Within r2SCAN, a substitutional Ge impurity at the Al site (site 1 of 2) in Al₂In₄As₅Sb [P1, #1] (substituted fraction x = 1/4) is found to have an a-axis length of 4.311 Å, a unit-cell edge length b of 7.416 Å, a cell length c of 11.29 Å, an average bond length at the dopant site (4 nearest neighbors) of 2.595 Å and a change in cell volume per atom of 1.219 %.
Within PBEsol, a substitutional Br impurity at the Se site (10-fold site) in Y₂Se₂HI [Pmm2, #25] (substituted fraction x = 1/8) is found to have an a-axis length of 3.762 Å, a unit-cell edge length b of 3.882 Å, a cell length c of 9.563 Å, an average bond length at the dopant site (10 nearest neighbors) of 2.967 Å and a change in cell volume per atom of 0.068 %.
Within r2SCAN, 3R-CaSi₂ [R3̄m, #166] is found to have an a-axis length of 3.836 Å, a cell length c of 15.85 Å, a density ρ of 2.374 g/cm3, a mean nearest-neighbour (NN) spacing of 2.640 Å and a minimum atomic pair distance r_min of 2.413 Å. As measured, it has a = 3.825, c = 15.882 Å (3-layer polytype, powder X-ray diffraction). As measured, CaSi2 (C12, R-3m) has a density of 2.5 g/cm³.
alpha-MnS [Fm3̄m, #225] was studied in PBE (remark: not the ground state), where its a-axis length equals 5.105 Å. Measurements on MnS (Fm-3m) find a = 5.21 Å (NaCl type (B1), 299 K).